First-principles data

We ran r²SCAN on the (001) surface of ThCoGe (space group P4/nmm) (no spin) and found that its work function Φ is 2.30 eV.
We ran r²SCAN on TiNbRe2 (space group No. 225) and found that its G is 119 GPa and its elastic modulus is 309 GPa.
We ran r2SCAN+U on α-MnMoO4-type CrVO4 and found that its gravimetric capacity when filled with Li is 154 mAh/g.
When the (112) surface of UMoSi (space group No. 62) is calculated with r²SCAN, the r2SCAN E_ads(H2, molecular) is -0.67 eV.
We ran HSE06+D3 on NaSnN (space group P63mc) and found that its calculated min. direct gap is 2.49 eV, its bandgap calculated with spin–orbit coupling (SOC) is 1.98 eV, its crystal density is 5.25 g/cc and its energy above the convex hull of competing phases is 17 meV per atom.
We ran RPBE on the (110) surface of Ca4Ir6O19 (space group No. 197) and found that its chlorine adsorption energy calculated with the RPBE functional is -0.47 eV.
When ordered MgSn0.5Ge0.5N2 (space group No. 7) is calculated with HSE, the calculated electronic band gap is 3.08 eV.
We ran r²SCAN on ordered Ga0.5Al0.5Sb (space group No. 160) and found that its heat of formation is -0.25 eV/atom.
When PbNb12Se16 (space group No. 2) is calculated with r2SCAN+rVV10, the calculated electronic band gap is 0.00 eV.
When SrGeSe2 (space group P21/c) is calculated with the study of doping limits (r2SCAN+rVV10, against HSE06's band edges), the VBM-referenced Fermi energy at the hole-doping limit is -0.01 eV and the n-type Fermi-level limit below EC is 0.60 eV.
When La3Cu28TiO48 (space group P1) is calculated with r2SCAN+U, the crystal density is 6.48 g/cc and the energy above the convex hull of competing phases is 128 meV per atom.
When Fe3IrSi4 (space group R3) is calculated with r²SCAN, the crystal density is 8.38 g/cc, the energy above the convex hull of competing phases is 35 meV per atom, the cohesive energy is 5.34 eV/atom and the density of states at the Fermi energy is 0.46 per eV per atom.
We ran r2SCAN+rVV10, against HSE06's band edges on a Sb_Ge center in PdGeS3 (space group No. 12) and found that its donor level below the CBM is 0.92 eV, its acceptor energy level EA measured from the top of the valence band is 1.80 eV and its deepest defect level measured from the nearest band edge is 0.92 eV.
We ran r2SCAN+U+rVV10 on the (10-1) surface of AgCuF3 (space group No. 14) and found that its surface formation energy is 0.76 J/m^2.
When zinc-blende BP (space group F-43m) is calculated with r²SCAN, the heat of formation is -0.48 eV/atom. In experiments on it, the formation enthalpy is -115 kJ/mol (give or take 0.024, from β-rhombohedral boron and white phosphorus, at 298 K, by fluorine combustion calorimetry).
When the (121) surface of GdNiO3 (space group Pnma) is calculated with PET-MAD, on structures that it relaxed and DFT didn't (remark: on (121), O next to Gd and Ni, H to O), the co-adsorption energy of neighbouring H2O fragments from a machine-learning interatomic potential at its own optimised geometries is -1.63 eV.
We ran the study of a defect (r2SCAN+rVV10, against HSE06's band edges) on a Zn_i center in MgSnAsP (space group No. 24) and found that its defect formation energy for a midgap Fermi level, minimized over the allowed atomic chemical potentials is 1.89 eV and its energy to form the interstitial from its elemental reservoir at a mid-gap Fermi level is 1.23 eV.
We ran r²SCAN on the (100) surface of B1 KI and found that its VBM depth below vacuum is 5.98 eV. Measurements on KI (Fm-3m) find an ionisation energy of 7.19 eV (photoelectric threshold).
When the (011) surface of Cd3(PO4)2 (space group No. 14) is calculated with r²SCAN, the surface formation energy is 0.55 J/m^2.
When Sr2IrAl (space group No. 160) is calculated with r²SCAN, the heat of formation is -0.49 eV/atom.
We ran evGW0 on Sr3GeN3 (space group R-3) and found that its calculated electronic band gap is 0.97 eV.
When Bi7WSi8O28 (space group No. 1) is calculated with r²SCAN, the volume per atom is 13.2 Å^3/atom.
We ran r2SCAN, against HSE06's band edges on a C_i center in MgAl2GeN4 (space group No. 121) and found that its donor level below the CBM is 1.78 eV, its acceptor energy level EA measured from the top of the valence band is 3.73 eV and its deepest defect level measured from the nearest band edge is 1.78 eV.
We ran r²SCAN on AgAlSeS (space group Cc) and found that its heat of formation is -0.83 eV/atom.